Computed values

Calculations on PdSnS (Pca2₁, no. 29) with r²SCAN (remark: without LO-TO splitting) yield a highest phonon wavenumber at q = 0 (without LO–TO splitting) of 318 cm⁻¹.
Calculations on KSn₂I₅ (I4/mcm, no. 140) with r2SCAN+rVV10 (remark: has imaginary modes; without LO-TO splitting) yield a highest phonon wavenumber at q = 0 (without LO–TO splitting) of 141 cm⁻¹.
Calculations on Dy₂O₂(CN₂) (P3̄m1, no. 164) with r²SCAN (remark: without LO-TO splitting) yield a highest phonon wavenumber at q = 0 (without LO–TO splitting) of 2134 cm⁻¹.
With r2SCAN+rVV10, we obtain for HgReO₄ (P2₁/c, no. 14) (remark: without LO-TO splitting) a highest phonon wavenumber at q = 0 (without LO–TO splitting) of 1001 cm⁻¹.
With r²SCAN, we obtain for In₂Sn₃S₇ (P2₁/m, no. 11) (remark: without LO-TO splitting) a highest phonon wavenumber at q = 0 (without LO–TO splitting) of 320 cm⁻¹.
Calculations on PrCuSe₂ (P2₁/c, no. 14) with r²SCAN (remark: without LO-TO splitting) yield a highest phonon wavenumber at q = 0 (without LO–TO splitting) of 191 cm⁻¹.
With r²SCAN, we obtain for cubic Na3PSe4 (I-43m) (remark: without LO-TO splitting) a highest phonon wavenumber at q = 0 (without LO–TO splitting) of 411 cm⁻¹.
Calculations on Mg₆NiCrO₈ (P4/mmm, no. 123) with r2SCAN+U (remark: has imaginary modes; without LO-TO splitting) yield a highest phonon wavenumber at q = 0 (without LO–TO splitting) of 643 cm⁻¹.
Calculations on FeCo₆Ga₅ (Cmmm, no. 65) with r²SCAN (remark: without LO-TO splitting) yield a highest phonon wavenumber at q = 0 (without LO–TO splitting) of 281 cm⁻¹.
With r²SCAN, we obtain for Co3Al3Si (R-3m) (remark: without LO-TO splitting) a highest phonon wavenumber at q = 0 (without LO–TO splitting) of 446 cm⁻¹.
Calculations on BaAs₂F₈ (C2/m, no. 12) with r2SCAN+rVV10 (remark: has imaginary modes; without LO-TO splitting) yield a highest phonon wavenumber at q = 0 (without LO–TO splitting) of 678 cm⁻¹.
Calculations on C₆H₁₁O₅N (P1, no. 1) with r2SCAN+rVV10 (remark: without LO-TO splitting) yield a highest phonon wavenumber at q = 0 (without LO–TO splitting) of 3433 cm⁻¹.
With r²SCAN, we obtain for monazite-type CaSeO₄ (P2₁/c, no. 14) (remark: without LO-TO splitting) a highest phonon wavenumber at q = 0 (without LO–TO splitting) of 911 cm⁻¹.
With r2SCAN+U, we obtain for DyMnO3 (Pnma) (remark: without LO-TO splitting) a highest phonon wavenumber at q = 0 (without LO–TO splitting) of 625 cm⁻¹. Experimentally, it has a highest zone-centre phonon of 613.5 cm⁻¹ (single crystal, polarized micro-Raman at room temperature).
With r2SCAN+rVV10, we obtain for AgSbO(SeO₃)₂ (Cmcm, no. 63) (remark: has imaginary modes; without LO-TO splitting) a highest phonon wavenumber at q = 0 (without LO–TO splitting) of 860 cm⁻¹.
With r2SCAN+rVV10, we obtain for Se₂O₅ (P2₁/c, no. 14) (remark: without LO-TO splitting) a highest phonon wavenumber at q = 0 (without LO–TO splitting) of 1002 cm⁻¹.
With r2SCAN+U+rVV10, we obtain for MnH₁₀C₈O₁₂ (P1̄, no. 2) (remark: has imaginary modes; without LO-TO splitting) a highest phonon wavenumber at q = 0 (without LO–TO splitting) of 3500 cm⁻¹.
Calculations on Cs₂HgSe₂ (Pbam, no. 55) with r2SCAN+rVV10 (remark: without LO-TO splitting) yield a highest phonon wavenumber at q = 0 (without LO–TO splitting) of 259 cm⁻¹.
Calculations on FeNbO₃F (P2₁/m, no. 11) with r2SCAN+U (remark: without LO-TO splitting) yield a highest phonon wavenumber at q = 0 (without LO–TO splitting) of 918 cm⁻¹.
Calculations on NiPtO₄ (Cmmm, no. 65) with r2SCAN+U (remark: without LO-TO splitting) yield a highest phonon wavenumber at q = 0 (without LO–TO splitting) of 702 cm⁻¹.
With r²SCAN, we obtain for CsNaHfO₃ (Cmcm, no. 63) (remark: without LO-TO splitting) a highest phonon wavenumber at q = 0 (without LO–TO splitting) of 716 cm⁻¹.
With r²SCAN, we obtain for ZrCrSi (Pnma, no. 62) (remark: without LO-TO splitting) a highest phonon wavenumber at q = 0 (without LO–TO splitting) of 374 cm⁻¹.
With r2SCAN+rVV10, we obtain for TlGdTe₂ (R3̄m, no. 166) (remark: without LO-TO splitting) a highest phonon wavenumber at q = 0 (without LO–TO splitting) of 142 cm⁻¹.
With r²SCAN, we obtain for Rb2CdP2O7 (P21/c) (remark: without LO-TO splitting) a highest phonon wavenumber at q = 0 (without LO–TO splitting) of 1202 cm⁻¹.
Calculations on Ca₂Co₃O₈ (P1̄, no. 2) with r2SCAN+U (remark: without LO-TO splitting) yield a highest phonon wavenumber at q = 0 (without LO–TO splitting) of 688 cm⁻¹.
With r²SCAN, we obtain for MgSiO₃ perovskite (remark: without LO-TO splitting) a highest phonon wavenumber at q = 0 (without LO–TO splitting) of 862 cm⁻¹. In the lab, MgSiO3 (R-3) shows a highest zone-centre phonon of 802 cm⁻¹ (powder, 293 K, Raman spectroscopy).
With r²SCAN, we obtain for Ca₂AlRhO₅ (Cmc2₁, no. 36) (remark: without LO-TO splitting) a highest phonon wavenumber at q = 0 (without LO–TO splitting) of 798 cm⁻¹.
Calculations on NpCl₄ (I4₁/amd, no. 141) with r2SCAN+rVV10 (remark: without LO-TO splitting) yield a highest phonon wavenumber at q = 0 (without LO–TO splitting) of 319 cm⁻¹.
With r2SCAN+rVV10, we obtain for RbBiTe₂ (R3̄m, no. 166) (remark: without LO-TO splitting) a highest phonon wavenumber at q = 0 (without LO–TO splitting) of 131 cm⁻¹.
With r2SCAN+rVV10, we obtain for Hf₂TiS₆ (C2/m, no. 12) (remark: without LO-TO splitting) a highest phonon wavenumber at q = 0 (without LO–TO splitting) of 347 cm⁻¹.
With r2SCAN+U, we obtain for YFeF₆ (Fm3̄m, no. 225) (remark: has imaginary modes; without LO-TO splitting) a highest phonon wavenumber at q = 0 (without LO–TO splitting) of 635 cm⁻¹.
With r2SCAN+U, we obtain for Fe₂Ti₂O₇ (C2/m, no. 12) (remark: without LO-TO splitting) a highest phonon wavenumber at q = 0 (without LO–TO splitting) of 909 cm⁻¹.